## chromium sulfide bromide (CrSBr) (P4_2/mmc)
r²SCAN results
net spin moment: 1.00 μ_B/atom
measured: CrSBr (orthorhombic layered van der Waals, Pmmn): saturation moment per atom 0.9167 μB (single crystal, in a saturating field, magnetization)

## SrRh2O4 (P2_1/m)
r²SCAN results
net spin moment: 0.00 μ_B/atom

## scandium phosphate (ScPO4) (Cmcm)
r²SCAN results
net spin moment: 0.00 μ_B/atom

## SrCaBe4Si4 (P4/mmm)
r²SCAN results
net spin moment: 0.00 μ_B/atom

## Mg2TiIr5B2 (P4/mbm)
r²SCAN results
net spin moment: 0.00 μ_B/atom

## MgRhH3 (Pm-3m)
PBEsol results
net spin moment: 0.00 μ_B/atom

## LuPdZn (P-62m)
PBE results
net spin moment: 0.00 μ_B/atom

## KHoTi2O6 (Cmmm)
r²SCAN results
remark: 4f moments left out
net spin moment: 0.00 μ_B/atom

## Ti4MoB2 (P2/m)
r²SCAN results
net spin moment: 0.00 μ_B/atom

## AgBrCl4 (I4/mcm)
r²SCAN+rVV10 results
net spin moment: 0.00 μ_B/atom

## barium titanate (BaTiO3) (P6_3mc)
r²SCAN results
net spin moment: 0.00 μ_B/atom

## ScBC (P6_3/mmc)
r²SCAN results
net spin moment: 0.00 μ_B/atom

## In2Te3Se2 (C2/m)
r²SCAN+rVV10 results
net spin moment: 0.00 μ_B/atom

## HgCdGeTe4 (I-4)
r²SCAN+rVV10 results
net spin moment: 0.00 μ_B/atom

## AgBaTeF (P4/nmm)
r²SCAN+rVV10 results
net spin moment: 0.00 μ_B/atom

## Sr3Zr2O7 (I4/mmm)
r²SCAN+rVV10 results
net spin moment: 0.00 μ_B/atom